HfNbSi2C4 [P3m1, no. 156] was studied in optB88-vdW, where its DOS near E_F (about ±0.4 eV) equals 0.273 states/eV per atom. NiSc [Pm-3m, no. 221] was studied in r2SCAN, where its volume equals 16 Å3/atom. In the lab, it shows a volume of 15.94 Å³/atom (diffraction). Within HSE06@PBE, W3MoS3Se5 [Cm] (+1.6% biaxial strain in the (100) plane) is found to have a calculated smallest direct gap of 1.764 eV. Au2Co7Sn3 [P3m1, no. 156] was studied in PBE (remark: doubtful: it includes the strain energy of another functional's geometry), where its formation enthalpy equals 0.2 eV atom⁻¹. Ba2CrSi2O8 [P4bm, no. 100] was studied in MACE-MPA-0 (machine-learned potential), where its stiffness matrix element C44 equals 20.54 GPa, its Poisson's ratio (Hill) equals 0.317, its polycrystalline longitudinal elastic wave velocity v_l equals 5.405 km/s, its transverse elastic wave velocity in the polycrystal equals 2.795 km/s and its Debye temperature (elastic) equals 377.4 K. Within PBE, Pr2TiAlO6 [R-3] (+1% uniaxial strain along [0001], other dimensions held) is found to have an average nearest-neighbor distance ⟨d_NN⟩ of 2.036 Å, a shortest Pr nearest-neighbour distance of 2.476 Å and a longest Pr bond length in the first coordination shell of 2.476 Å. Within Stillinger-Weber (force field), CdZnSe2 [P3m1, no. 156] ((0001) in-plane biaxial strain of -0.5%) is found to have a volume of 25 Å3/atom. NaCu2VF7 [C2/m] was studied in PBE+U, where its lattice constant a equals 10.66 Å, its lattice parameter b equals 7.085 Å, its cell parameter along the c axis equals 3.980 Å and its ∠(a, c) of the conventional cell equals 98.40 deg.